First-principles data

formula	space group	system	method	remark	static dielectric constant κ	experiment
AlGaN2	R3m	+2% biaxial strain in the (10-10) plane, other dimensions held	DFT-r2SCAN	-	9.4	-
BaHfN2	I-42d	-	DFT-PBEsol	-	16.1	-
As2BeK2Rb2	R-3m	-	DFT-PBEsol	doubtful	8.5	-
Ge2O8SiSn	P-4	-	r²SCAN+D3(BJ)-ATM	-	5.4	-
lutetium pyrosilicate	P21/c	-	DFT-PBEsol	-	9.6	-
Br3ClKOV	P1	-0.75% biaxial strain in the (001) plane	DFT-r2SCAN	doubtful	7.1	-
hexagonal delafossite CuO2Y	-	+1.6% uniaxial strain along [0001], other dimensions held	r²SCAN+D3(BJ)-ATM	-	10.4	-
HP-bismuth oxide	-	-1.6% biaxial strain in the (0001) plane	DFT-r2SCAN	-	42.2	unstrained Bi2O3 (P21/c): static permittivity 18.2 (298 K, at 2 MHz)
ScAgMo2O8	I-4m2	at 7.5 GPa	DFT-r2SCAN	doubtful	13.1	-
HgNa2S3SiTe	Cm	-	DFT-PBEsol	doubtful	11.4	-
Ga2Se2SrTe2	Cccm	-	DFT-r2SCAN	-	11.5	-
La2LuO6Sc	P21/c	-	DFT-PBEsol	-	31.6	-
CaHgSe2	R-3m	-	DFT-PBEsol	doubtful	29.9	-
CaMg5Se6	C2/m	-	DFT-r2SCAN	-	17.6	-
CdFr2H4	I4/mmm	on the lattice of Fr2MgH4	SOGGA	-	20.5	-
Ca4BiTe2Br	I4/mmm	-	GAM	doubtful	18.8	-
Cu2SiS2Te	Imm2	at 4 GPa	DFT-PBEsol	doubtful	12.2	-
Al2As4BeSi	I-42m	-	DFT-PBEsol	doubtful	11.9	-
Au2CsK2RbSb2	Pm	-	DFT-PBEsol	doubtful	13.6	-
Cl6LaRb3	R-3	-	r²SCAN+D3(BJ)-ATM	-	5.8	-
GaInLa2O6	R-3	-	r²SCAN+D3(BJ)	-	39.3	-
monoclinic Cu2S3Si	Cc	-1.5% biaxial strain in the (001) plane	DFT-PBEsol	doubtful	11.2	-
zinc metavanadate	C2	+0.75% biaxial strain in the (100) plane	DFT-PBEsol	-	12.5	unstrained ZnV2O6 (C2/m): static permittivity 14.6 (polycrystal, microwave dielectric measurement)
Zn2SeS	Cm	-	DFT-PBEsol	-	9.5	-
Mg2SeTe	P4/nmm	2 + 2 superlattice	DFT-PBEsol	doubtful	26.8	-
GaPSSe3	P1	+1.5% biaxial strain in the (001) plane, other dimensions held	DFT-r2SCAN	-	8.6	-
Be3CdSe2Te2	R3m	-	DFT-PBEsol	-	9.3	-
ZrIrSb	F-43m	-	DFT-PBEsol	-	22.1	-
Mg3Zn3S2Se2Te2	P1	-	DFT-r2SCAN	-	8.5	-
matlockite-type BaFCl	P4/nmm	+3.6% shear strain between [001] and [110]	DFT-PBEsol	-	9.0	-
Mg2GeO4	Fd-3m	-	r²SCAN+D3(BJ)-ATM	-	7.9	-
Ga4S5Se3	P1	-1.2% biaxial strain in the (001) plane	DFT-r2SCAN	-	9.4	-